First-principles data

rev-vdW-DF2 predicts that ordered Mg$_{2.5}$Cd$_{0.5}$Pt$_2$Au in I4/mmm (remark: doubtful: it includes the strain energy of another functional's geometry) has a formation energy of -0.69 eV/atom.
r²SCAN gives As4 Ge3 in I$\bar{4}$3d (keeping the Zr$_3$As$_4$ lattice) (remark: doubtful: two programs disagree under PBEsol) a mean distance to the nearest neighbour of 2.411 Å.
GGA-PBEsol gives 3R-AgInO$_2$ (uniaxial [1$\bar{1}$00] strain of -2.4%) a volume of 14.5 Å³/atom. Experimentally, unstrained AgInO2 (R-3m) has a volume of 14.63 Å³/atom (diffraction).
GGA-PBEsol gives Cu2 Ir1 Ti1 in Fm$\bar{3}$m a formation energy of -0.15 eV/atom.
HSE06+BSE gives Ca2 O4 Si1 in Pbam a refractive index at 589 nm with excitons of 1.898. In the lab, Ca2 O4 Si1 (β (larnite), P21/c) shows a refractive index of 1.715 (at 589 nm).
DD-RSH-CAM gives ordered Ba$_{0.5}$Ca$_{0.5}$Se in P6$_3$/mmc a computed band gap of 3.13 eV.
PBEsol+SOC predicts that Au1 Ca2 P2 Pt1 in P$\bar{6}$m2 has a computed band gap of 0.00 eV.
r2SCAN+SOC predicts that ordered Ba$_{0.5}$Ca$_{0.5}$LiZn in P$\bar{3}$m1 has a formation energy of -0.10 eV/atom.
HSE06+D3 gives Mg2H2O3 in P-3m1 (-1% uniaxial strain along [11-20]) a mean transverse strain of 0.180 %.
r²SCAN predicts that Co4 Fe1 Pd1 in P3m1 (remark: without LO-TO splitting) has a highest zone-center phonon frequency of 292 cm-1.
GGA-PBEsol predicts that Cu2 S2 Se1 Si1 in Imm2 has a bulk modulus of 87 GPa.
r2SCANh predicts that Cd2 Ga1 Na1 S1 Se3 in Cm has a computed band gap of 2.24 eV.